* rhombohedral Ti3Te4 (R-3, no. 148), biaxial ε∥ = +2%, (0001) plane: HISS+SOC volume 28.3 Å³/atom
* post-perovskite MgGeO3 (Cmcm), -1% biaxial strain in the (100) plane: r²SCAN volume 8.9 Å³/atom; vs experimental value: unstrained MgGeO3 (C2/c): volume = 10.88 Å³/atom (293 K, diffraction)
* trigonal SrAlGeH (P3m1, no. 156), biaxial ε∥ = -1%, (10-10) plane: r²SCAN volume 19.1 Å³/atom
* rhombohedral Fe2Co2Ni (R3m, no. 160), biaxial ε∥ = -1.2%, (0001) plane: EAM (force field) volume 11.1 Å³/atom
* triclinic C6H2B2F2Se4 (P-1, no. 2): rev-vdW-DF2 volume 16.2 Å³/atom
* Na2CdGeS4 (I-42m): vdW-DF3-opt2 volume 25.0 Å³/atom
* tetragonal Zr6MnNi (I4/mmm, no. 139): r²SCAN volume 19.6 Å³/atom
* cubic Mg2Sc6O (Fm-3m, no. 225), under an applied pressure of 6 GPa: HSE06 volume 19.4 Å³/atom
* orthorhombic copper zinc germanium sulfide (Cu2ZnGeS4) (Ama2, no. 40), biaxial ε∥ = -2%, (001) plane: r²SCAN volume 18.2 Å³/atom
* hexagonal TiW2 (P6_3/mmc, no. 194): HSE06 volume 17.1 Å³/atom
* cubic LiAl2 (Fm-3m, no. 225): HSEsol volume 17.2 Å³/atom
* tetragonal Al3BiTe2 (I4/mmm, no. 139): r²SCAN volume 25.2 Å³/atom
* palmierite-type strontium orthovanadate, biaxial ε∥ = +3%, (0001) plane: PBEsol volume 14.4 Å³/atom; vs experimental value: unstrained Sr3V2O8 (R-3m): volume = 14.10 Å³/atom (diffraction)
* monoclinic Sc4SSe5 (C2/m, no. 12): r²SCAN volume 23.9 Å³/atom
* triclinic C16H4F6P2Te2 (P-1, no. 2): r2SCAN+rVV10 volume 13.2 Å³/atom
* As4GeS8 (F-43m), at 1.5 GPa: rSCAN volume 22.0 Å³/atom